intermetallic Pd3In (space group Pm-3m, #221), uniaxial strain ∥ [110]: +1.6% | WC | DOS within ~0.2 eV of EF: 0.801 states/eV per atom | average Fermi velocity: 3.574 10⁵ m/s | energy relative to the unstrained structure: 1.192 meV/atom | axial stress under uniaxial loading (tensile positive): 1.556 GPa
lanthanum cobalt oxide (LaCoO3) (space group Imma, #74), in the unit cell of LaAlO3 | HSE06 (remark: doubtful) | calculated minimum vertical band gap: 2.601 eV; vs experiment: unstrained LaCoO3 (rhombohedral distorted perovskite, R-3c): band gap = 0.6 eV
Sc3K3SeS2Te3 (space group Cm, #8) | r2SCAN | average distance d_avg from Se to the 3 nearest atoms: 2.784 angstrom | average distance d_avg from S to the 3 nearest atoms: 2.663 angstrom
intermetallic TiCoIrSn (space group I-4m2, #119) | LDA (remark: doubtful: the average over energy may be far from the value at the Fermi level itself, and can even change the other way) | DOS within ~0.2 eV of EF: 0.766 states/eV per atom | average Fermi velocity: 1.759 10⁵ m/s
α-V2O5, (100) biaxial strain, ε∥ = +3%, ε⊥ = 0 | r2SCAN | mean nearest-neighbour distance: 1.691 angstrom | d_min(O–first shell): 1.571 angstrom | distance from oxygen to the furthest atom in its first coordination sphere: 2.084 angstrom
ordered TaGa0.5Al0.5 (space group C2, #5) | PBEsol | mean atomic volume: 16.2 Å3/atom
intermetallic Co4Mn3Fe (space group Im-3m, #229) | r2SCAN | DOS within ~0.2 eV of EF: 0.616 states/eV per atom | spin polarization around the Fermi energy: 66.92 % | largest local magnetic moment (spin contribution): 3.072 μ_B
cubic antiperovskite Sr3GeO, in the unit cell of Sr3SnO | PBEsol (remark: without LO-TO splitting) | highest optical phonon frequency at Γ: 247 cm-1
Pb6S2Te3Se (space group Amm2, #38) | PBEsol | formation energy per atom: -0.41 eV/atom
HP1-SiS2, +2.4% strain along [010], no Poisson relaxation | HSE06+D3 (remark: without LO-TO splitting) | highest optical phonon frequency at Γ: 616 cm-1; vs experiment: unstrained SiS2 (bulk chain structure of edge-sharing tetrahedra, Ibam): highest zone-centre phonon = 630 cm⁻¹ (Raman)
lanthanum platinum antimonide (LaPtSb) (space group F-43m, #216) | optB88-vdW (remark: without LO-TO splitting) | highest optical phonon frequency at Γ: 147 cm-1
InGaAsSb (space group P3m1, #156), -0.75% (11-20) biaxial strain | PBEsol (remark: without LO-TO splitting) | highest optical phonon frequency at Γ: 252 cm-1
intermetallic ZrRhNiIn (space group F-43m, #216) | HSE06 | mean atomic volume: 16.2 Å3/atom
NbAg3S3Se (space group R3m, #160) | r2SCAN (remark: without LO-TO splitting) | highest optical phonon frequency at Γ: 388 cm-1
intermetallic AuCd5 (space group P-62m, #189) | vdW-DF-C09 | minimum optical phonon frequency ω_min at the Γ point (imaginary modes negative): 69.79 cm-1
intermetallic CaAl2Cu4 (space group I4/mmm, #139) | PBEsol | intrinsic resistivity at 300 K: 9.7 μΩ cm